Crystal  Space group  System  Functional  Remark  Result  experiment
HfSi2C3  P63mc  -  PBE  -  formation energy -0.09 eV per atom  -
MgCu4Sn  F-43m  at 16 GPa  LDA  doubtful  near-Fermi-level density of states (DOS, window half-width ≈ 0.2 eV) 0.138 states/eV per atom  -
BiSbTe3  R3m  -  HSE03  -  calculated bandgap 0.32 eV  -
TiO  P4_2/mmc  at 10 gigapascals  WC  -  Fermi velocity averaged over the Fermi surface 2.148 10⁵ m/s  -
Ag2MnN2  P-3m1  -  PW91  -  net magnetic moment μ 0.50 μB per atom  -
In2PAs  P-4m2  +1% uniaxial strain parallel to [100]  PBE+D3(BJ)  -  E_strained − E_unstrained 0.642 meV atom⁻¹; σ_uniaxial (tensile > 0) 0.757 GPa  -
Mg3As2  P-3m1  same cell size and shape as Mg3Sb2  PBEsol  -  mean distance to the closest neighbouring atom 2.835 Å; mean As-site bond distance (CN = 7) 2.942 Å  -
MoRu  P-6m2  at 2.5 gigapascals  rev-vdW-DF2  without LO-TO splitting  highest phonon wavenumber at q = 0 (without LO–TO splitting) 172 cm⁻¹  -
CdZn4SSe4  R3m  -  PBE  without LO-TO splitting  highest phonon wavenumber at q = 0 (without LO–TO splitting) 300 cm⁻¹  -
4H-SiC  P6_3mc  -1.5% biaxial strain parallel to (0001)  MEAM (force field)  -  cell volume per atom 10.1 Å^3/atom  unstrained SiC (R3m): volume 10.33 Å³/atom (diffraction)
1T-PtSe2  P-3m1  -0.75% biaxial strain in the (0001) plane  optB88-vdW  doubtful: it relaxed to a cell whose proportions differ from the given one's by over 8%  cell volume per atom 21.9 Å^3/atom  unstrained PtSe2 (P-3m1): volume 20.18 Å³/atom (diffraction)
YScAlN3  Imm2  +3.6% biaxial strain parallel to (001)  PBEsol  -  calculated Eg (direct) 1.331 eV  -
Bi2FeAlO6  Pmm2  +1% biaxial strain parallel to (001)  LDA  not the ground state  largest local magnetic moment (spin contribution) 4.060 Bohr magnetons  -
PbTiO3  R3m  -  GW (G0W0 from LDA)  -  calculated bandgap 3.58 eV  -
PbSnO2  P4mm  +1% uniaxial strain parallel to [001]  PBE+D3  -  electron effective mass 0.29 mₑ  -
4H-ZnS  -  +1.6% biaxial strain parallel to (0001)  PBE  -  softest optical mode frequency at q = 0 (negative if unstable) 54.65 cm⁻¹; average ε∞ 5.982; long-wavelength refractive index n∞ averaged over polarisation directions 2.446  unstrained ZnS (phase not stated): electronic permittivity 5, refractive index 2.356 (Ag-activated)
Na2TaNbO6  P4/mmm  -  optB88-vdW  -  cell volume per atom 12.5 Å^3/atom  -
Y2Mn2O7  Fd-3m  AFM stacking of FM (001) layers  PBEsol+U  -  net magnetic moment μ 0.00 μB per atom  Y2Mn2O7 (Fd-3m): saturation moment per atom 0.4818 μB (powder, 5 K, magnetization versus field)
anatase TiO2  I4_1/amd  +1% uniaxial strain parallel to [001]  HSE06  -  calculated bandgap 3.67 eV  unstrained TiO2 (anatase, I41/amd): band gap 3.2 eV
SnCd3Se2Te2  Pm  -  rVV10  -  softest optical mode frequency at q = 0 (negative if unstable) 14.49 cm⁻¹  -
Sc2H3P3O9  P6_3/m  +0.75% biaxial strain parallel to (0001)  HSE06  -  calculated bandgap 6.64 eV  -
Mg3Cd3Zn2O8  Pmm2  -  r2SCAN  -  longest Mg bond length in the first coordination shell 2.304 Å  -
In2YAlN4  Cm  -  PBE  -  mass density 5.523 g cm⁻³; mean distance to the closest neighbouring atom 2.056 Å; cell length a 12.71 Å; b-axis lattice constant 3.515 Å; c lattice constant 6.180 Å; β angle of the conventional unit cell 119.0 degrees  -
AuBiTeSe  R3m  -  r2SCAN  -  calculated bandgap 0.00 eV  -
Ba2SrTi3O9  P4mm  +2.4% biaxial strain in the (001) plane  PET-OMat-S+D3(BJ) (machine-learned potential)  -  E_strained − E_unstrained 12.71 meV atom⁻¹; ⟨σ∥⟩ (tension positive) 6.536 GPa  -
Sc3AlN4  P-43m  +1.5% uniaxial strain along [110]  r2SCAN  -  harmonic mean of the directional hole effective masses 1.964 mₑ; E_strained − E_unstrained 1.283 meV atom⁻¹; σ_uniaxial (tensile > 0) 2.083 GPa  -
SnZrN2  Ima2  -  PBE  -  calculated bandgap 1.43 eV  -
Ga2Al3Sb5  Imm2  -1.5% biaxial strain parallel to (100)  r2SCAN  -  cell length a 4.403 Å; b-axis lattice constant 21.46 Å; c lattice constant 6.066 Å; mass density 4.803 g cm⁻³; mean distance to the closest neighbouring atom 2.638 Å; smallest first-neighbour distance of gallium 2.629 Å  -
PdPt3Te4  Cm  +1% biaxial strain in the (010) plane  LDA  -  cell volume per atom 22.4 Å^3/atom  -
GaB3As2Sb2  P3m1  -1.6% uniaxial strain parallel to [0001]  PBEsol  -  cell length a 3.680 Å; c lattice constant 12.09 Å; mass density 5.804 g cm⁻³; mean distance to the closest neighbouring atom 2.166 Å; smallest first-neighbour distance of arsenic 2.061 Å; longest As bond length in the first coordination shell 2.340 Å  -
MgFeO2  Pmmm  -  PET-OMat-S (machine-learned potential)  doubtful: this method may have relaxed the cell to another structure than the given one  maximum zone-centre vibrational frequency of the computational cell 524.9 cm⁻¹  -
Ga3AlAs4  P3m1  uniaxially strained by +3.6% along [0001], zero transverse strain  PBEsol  -  softest optical mode frequency at q = 0 (negative if unstable) 48.94 cm⁻¹  -